Computed values

* orthorhombic Pb2Cd2SeTe3 [Pmmm, No. 47]: r2SCAN volume per atom 30.2 Å³ per atom
* orthorhombic ZrVW [Imma, No. 74], biaxially strained by -1% in the (001) plane: PBE electronic density of states near the Fermi level (within about 0.2 eV) 1.172 states/eV per atom, elastic strain energy 2.343 meV/atom, direction-averaged in-plane stress σ_ip (positive for tension) -2.178 GPa
* HfNbCN [R3m], -1.5% uniaxial strain along [1-100]: LDA electronic density of states near the Fermi level (within about 0.2 eV) 0.315 states/eV per atom, mean Fermi velocity ⟨v_F⟩ 6.969 10⁵ m/s, elastic strain energy 3.721 meV/atom, uniaxial stress (tension positive) -7.023 GPa
* ZnSn3O4 [P4mm], at 3 GPa: optB88-vdW volume per atom 17.1 Å³ per atom
* orthorhombic Al4PSb3 [Pmm2, No. 25], biaxially strained by +2% in the (001) plane: r2SCAN calculated direct band gap 0.945 eV
* MnFe3 [Pmm2], -1.6% biaxial strain in the (010) plane: PBEsol lattice parameter a 2.399 Å, lattice constant b 3.887 Å, cell parameter along the c axis 4.150 Å, volumetric mass density 9.547 g/cm³, mean NN distance 2.382 Å, minimum distance from Mn to its nearest neighbors 2.381 Å
* rhombohedral Mg2SSe [R-3m, No. 166], biaxially strained by -1.2% in the (11-20) plane: PBEsol harmonic mean of the directional hole effective masses 0.397 m₀, elastic strain energy 2.626 meV/atom, direction-averaged in-plane stress σ_ip (positive for tension) -1.898 GPa
* monoclinic TiMo3C4 [C2/m, No. 12]: PET-OMAD-S (machine-learned potential) lowest zone-center optical phonon frequency (negative if imaginary) -85.45 1/cm
* zirconium sulfocarbide MAX phase: r2SCAN volume per atom 15.5 Å³ per atom; vs experiment: volume 15.12 Å³/atom (diffraction)
* cubic SiSb [Fm-3m, No. 225]: r2SCAN calculated band-gap energy 0.00 eV
* orthorhombic TaW2MoS8 [Pmm2, No. 25]: rev-vdW-DF2 volume per atom 18.2 Å³ per atom
* W2Si3C5 [I-4m2]: PET-OMAD-S (machine-learned potential) elastic modulus C44 23.43 GPa, VRH Poisson's ratio 0.395, longitudinal wave velocity of the polycrystalline aggregate 6.296 km/s, transverse wave speed c_T in a polycrystalline solid 2.628 km/s, θ_D from the mean sound velocity 394.3 K
* orthorhombic ScFe3Pt3P4 [Amm2, No. 38], FM ordering: PBEsol electronic density of states near the Fermi level (within about 0.4 eV) 0.569 states/eV per atom, spin polarization near the Fermi level -5.46 %, maximum local spin moment 0.484 μ_B
* trigonal In3GaSe2S2 [P3m1, No. 156], at 1.5 GPa: PET-MAD-S 1.6+D3(BJ) (machine-learned potential) volume per atom 25.4 Å³ per atom
* monoclinic NaLiTaO2 [Cm, No. 8]: PBE ⟨d_NN⟩ (Ta site, 6-fold coordination) 2.216 Å
* hexagonal InAlSe3 [P63/mmc, No. 194], same cell size and shape as InAlS3: HSE03 calculated direct band gap 1.490 eV
* orthorhombic IrCo2NiAl4 [Pmm2, No. 25]: r2SCAN net magnetization 0.19 μB/atom
* Ca2H2ClBr [P4mm], -2% biaxial strain in the (001) plane: r²SCAN+D3(BJ) elastic strain energy 3.350 meV/atom, direction-averaged in-plane stress σ_ip (positive for tension) -1.485 GPa
* monoclinic ZnSn2GeO4 [Cm, No. 8], biaxially strained by +1.2% in the (100) plane: rSCAN calculated band-gap energy 1.54 eV
* orthorhombic TiNb [Cmmm, No. 65]: MACE-MPA-0 (machine-learned potential) volume per atom 17.6 Å³ per atom
* tetragonal GeSi5N8 [I-4, No. 82], ε_biax = +3% in the (110) plane, all other strains zero: GFN1-xTB (tight binding) (remark: doubtful) harmonic mean of the directional hole effective masses 3.054 m₀
* GaBNP [R3m]: PBE+D3(BJ) calculated band-gap energy 0.78 eV
* alpha-molybdenum diboride, biaxially strained by -3% in the (0001) plane: PBE electronic density of states near the Fermi level (within about 0.2 eV) 0.486 states/eV per atom, mean Fermi velocity ⟨v_F⟩ 6.525 10⁵ m/s
* SnBiGaSe4, 2D sheet, same cell size and shape as SnBiSbSe4: LDA (remark: doubtful) VBM depth below vacuum 5.69 eV